First-principles data

With DFT (PBEsol), we obtain for orthorhombic InSbSeTe2 [Imm2, orthorhombic] a lattice parameter along the a axis of 4.261 Å, a b lattice parameter of 6.055 Å, a c lattice constant of 22.04 Å, a volumetric mass density of 6.668 g/cm3, an average nearest-neighbor distance of 2.963 Å and a mean In–neighbor distance (6 nearest neighbors) of 3.026 Å.

With DFT (PBEsol), we obtain for Li2VAlO4 [Pmmn] a lattice parameter along the a axis of 4.033 Å, a b lattice parameter of 6.511 Å and a c lattice constant of 5.898 Å.

With DFT (PBEsol), we obtain for orthorhombic SnSi5Ge6 [Pmm2, orthorhombic] a lattice parameter along the a axis of 3.980 Å, a b lattice parameter of 11.96 Å and a c lattice constant of 5.614 Å.

Calculations on Zn at the Li position in orthorhombic LiB4Ge [Pmmm, orthorhombic] (1 in every 4 substituted) with DFT (PBE) yield a lattice parameter along the a axis of 3.045 Å, a b lattice parameter of 3.587 Å, a c lattice constant of 5.231 Å, an average distance from the dopant site to its 12 nearest neighbors of 2.507 Å and a volumetric strain based on volume per atom of -0.135 %.

With DFT (PBEsol), we obtain for P at the N position (site 2 of 2) in monoclinic Hf5C2N3 [C2/m, monoclinic] (1 in every 9 substituted) a lattice parameter along the a axis of 5.636 Å, a b lattice parameter of 3.251 Å, a c lattice constant of 13.37 Å, an average distance from the dopant site to its 6 nearest neighbors of 2.453 Å and a volumetric strain based on volume per atom of 3.307 %.

With DFT (PBEsol), we obtain for tetragonal ordered Sn0.5Ge0.5S2 [I-4, tetragonal] a lattice parameter along the a axis of 5.692 Å, a c lattice constant of 9.419 Å, a volumetric mass density of 3.478 g/cm3, an average nearest-neighbor distance of 2.262 Å and a mean S–neighbor distance (2 nearest neighbors) of 2.324 Å.

With DFT (r2SCAN), we obtain for SiGe [Pmma] a lattice parameter along the a axis of 3.922 Å, a b lattice parameter of 3.926 Å, a c lattice constant of 5.548 Å, a volumetric mass density of 3.915 g/cm3, an average nearest-neighbor distance of 2.386 Å and a mean Si–neighbor distance (4 nearest neighbors) of 2.386 Å.

Calculations on S at the N position (site 4 of 8) in monoclinic ordered Ge1.5Si1.5N4 [Cc, monoclinic] (1 in every 16 substituted) with DFT (PBE) yield a lattice parameter along the a axis of 8.282 Å, a b lattice parameter of 14.37 Å, a c lattice constant of 5.847 Å, an average distance from the dopant site to its 3 nearest neighbors of 2.207 Å and a volumetric strain based on volume per atom of 6.143 %.

With DFT (r2SCAN), we obtain for tetragonal NbN [I41md, tetragonal] a lattice parameter along the a axis of 2.904 Å, a c lattice constant of 10.31 Å, a volumetric mass density of 8.168 g/cm3, an average nearest-neighbor distance of 2.219 Å and a mean N–neighbor distance (6 nearest neighbors) of 2.234 Å. In experiments on NbN (B1 (NaCl), Fm-3m), the density is 8.43 g/cm³.

With rev-vdW-DF2, we obtain for I at the S position in trigonal ordered WS0.5Te1.5 [P3m1, trigonal] (1 in every 4 substituted) a lattice parameter along the a axis of 3.465 Å, a c lattice constant of 13.89 Å, an average distance from the dopant site to its 3 nearest neighbors of 2.790 Å and a volumetric strain based on volume per atom of 3.179 %.

Calculations on orthorhombic LaB4C2 [Amm2, orthorhombic] with DFT (PBE) yield a lattice parameter along the a axis of 3.965 Å, a b lattice parameter of 6.001 Å and a c lattice constant of 5.679 Å.

With DFT (r2SCAN), we obtain for Si at the In position (next to 2 As and 2 P) in orthorhombic In3Ga3PAs5 [Pmm2, orthorhombic] (1 in every 6 substituted) a lattice parameter along the a axis of 4.116 Å, a b lattice parameter of 12.43 Å, a c lattice constant of 5.800 Å, an average distance from the dopant site to its 4 nearest neighbors of 2.376 Å and a volumetric strain based on volume per atom of -1.098 %.

Calculations on tetragonal CuMnSb [I-4m2, tetragonal] with DFT (PBEsol) yield a lattice parameter along the a axis of 4.239 Å and a c lattice constant of 5.951 Å.

With DFT (LDA), we obtain for InAl5N6 [P3m1] a lattice parameter along the a axis of 3.154 Å and a c lattice constant of 15.36 Å.

With DFT (PBEsol), we obtain for ferroelectric LiNbO3 [R3c, rhombohedral] a lattice parameter along the a axis of 5.133 Å, a c lattice constant of 13.81 Å, a volumetric mass density of 4.674 g/cm3, an average nearest-neighbor distance of 1.917 Å and a mean Li–neighbor distance (6 nearest neighbors) of 2.144 Å. In experiments on LiNbO3 (R3c), a = 5.149, c = 13.862 Å (ferroelectric rhombohedral, hexagonal setting, X-ray powder diffraction) and the density is 4700 kg/m³ (single crystal, trigonal 3m).

With DFT (LDA), we obtain for Ag at the Hg position in tetragonal HgBa2CuO4 [P4/mmm, tetragonal] (1 in every 4 substituted) a lattice parameter along the a axis of 3.766 Å, a c lattice constant of 9.355 Å, an average distance from the dopant site to its 2 nearest neighbors of 1.992 Å and a volumetric strain based on volume per atom of -2.546 %.

With PBE+D3(BJ), we obtain for Cl at the S position in trigonal ZrSnSSe3 [P3m1, trigonal] (1 in every 4 substituted) a lattice parameter along the a axis of 3.744 Å, a c lattice constant of 11.99 Å, an average distance from the dopant site to its 3 nearest neighbors of 2.698 Å and a volumetric strain based on volume per atom of -0.136 %.

Calculations on Pd at the Zr position (site 1 of 2) in orthorhombic ordered Hf0.25Zr0.75O2 [Immm, orthorhombic] (1 in every 6 substituted) with DFT (PBE) yield a lattice parameter along the a axis of 6.487 Å, a b lattice parameter of 6.862 Å, a c lattice constant of 6.903 Å, an average distance from the dopant site to its 6 nearest neighbors of 2.067 Å and a volumetric strain based on volume per atom of -1.609 %.

Calculations on tetragonal AuI [P42/ncm, tetragonal] (at a (001) biaxial strain of +3%) with PBE+D3(BJ) yield a lattice parameter along the a axis of 4.398 Å and a c lattice constant of 13.47 Å. In the lab, unstrained AuI (tetragonal, P42/ncm) shows a = 4.35, c = 13.73 Å (powder).

With PBE+D3(BJ), we obtain for monoclinic Sb4SSe3I4 [Pm, monoclinic] a lattice parameter along the a axis of 8.587 Å, a b lattice parameter of 4.095 Å and a c lattice constant of 10.33 Å.

With DFT (PBEsol), we obtain for Zn at the Al position (next to 4 As) in tetragonal Al3As2Sb [I-4m2, tetragonal] (1 in every 15 substituted) a lattice parameter along the a axis of 4.104 Å, a c lattice constant of 17.71 Å, an average distance from the dopant site to its 4 nearest neighbors of 2.465 Å and a volumetric strain based on volume per atom of -0.338 %.

Calculations on Pb at the Li position in monoclinic LiNaAg2O2 [C2/c, monoclinic] (1 in every 4 substituted) with DFT (PBE) yield a lattice parameter along the a axis of 11.73 Å, a b lattice parameter of 5.989 Å, a c lattice constant of 6.042 Å, an average distance from the dopant site to its 4 nearest neighbors of 2.500 Å and a volumetric strain based on volume per atom of 5.790 %.

With DFT (PBEsol), we obtain for S substituting for N (site 2 of 8) in GeSi2N4 [Pm] (1 in 16) a lattice parameter along the a axis of 7.794 Å, a b lattice parameter of 2.969 Å, a c lattice constant of 7.920 Å, an average distance from the dopant site to its 3 nearest neighbors of 2.274 Å and a volumetric strain based on volume per atom of 2.384 %.

Calculations on S at the N position (site 1 of 6) in trigonal ScGaAlN3 [P3m1, trigonal] (16.7% S substitution) with DFT (PBE) yield a lattice parameter along the a axis of 3.357 Å, a c lattice constant of 16.84 Å, an average distance from the dopant site to its 4 nearest neighbors of 2.382 Å and a volumetric strain based on volume per atom of 11.06 %.

Calculations on Al at the Sn position in tetragonal Cd6SnSb [P4/mmm, tetragonal] (1 in every 4 substituted) with DFT (PBEsol) yield a lattice parameter along the a axis of 5.635 Å, a c lattice constant of 5.852 Å, an average distance from the dopant site to its 10 nearest neighbors of 3.029 Å and a volumetric strain based on volume per atom of -1.239 %.

With DFT (r2SCAN), we obtain for Br at the Se position (site 3 of 4) in a sheet of Sb3GaSe4Te2 (1 in every 8 substituted) a lattice parameter along the a axis of 4.137 Å, a b lattice parameter of 7.195 Å, a thickness between the outermost atoms of 7.238 Å, an average distance from the dopant site to its 3 nearest neighbors of 3.107 Å and a ΔA_atom/A_atom of 1.640 %.

With DFT (PBE), we obtain for orthorhombic CoZn4O5 [Immm, orthorhombic] a lattice parameter along the a axis of 3.033 Å, a b lattice parameter of 4.341 Å, a c lattice constant of 15.34 Å, a volumetric mass density of 6.585 g/cm3, an average nearest-neighbor distance of 2.152 Å and a mean Zn–neighbor distance (6 nearest neighbors) of 2.163 Å.

With DFT (PBEsol), we obtain for Cd at the Ga position in rhombohedral InGaPAs [R3m, rhombohedral] (1 in every 7 substituted) a lattice parameter along the a axis of 4.062 Å, a c lattice constant of 20.34 Å, an average distance from the dopant site to its 4 nearest neighbors of 2.579 Å and a volumetric strain based on volume per atom of 0.693 %.

Calculations on O substituting for N (site 1 of 4) in HfSi2N4 [Cc] (4.17% O) with DFT (PBE) yield a lattice parameter along the a axis of 6.281 Å, a b lattice parameter of 9.713 Å, a c lattice constant of 5.699 Å, an average distance from the dopant site to its 2 nearest neighbors of 1.750 Å and a volumetric strain based on volume per atom of 0.314 %.

Calculations on a thin (110)-oriented layer of LiZnN (roughly 10 angstroms thick) with DFT (PBE) yield a lattice parameter along the a axis of 3.483 Å, a b lattice parameter of 4.926 Å, an average nearest-neighbor distance of 2.069 Å and a thickness between the outermost atoms of 9.466 Å.

Calculations on monoclinic InSb3S6 [Cm, monoclinic] with PBE+D3(BJ) yield a lattice parameter along the a axis of 6.699 Å, a b lattice parameter of 3.868 Å and a c lattice constant of 18.07 Å.

Calculations on rhombohedral TlSbPBr [R3m, rhombohedral] with DFT (PBEsol) yield a lattice parameter along the a axis of 3.972 Å, a c lattice constant of 24.10 Å, a volumetric mass density of 6.610 g/cm3, an average nearest-neighbor distance of 2.876 Å and a shortest nearest-neighbor distance of 2.662 Å.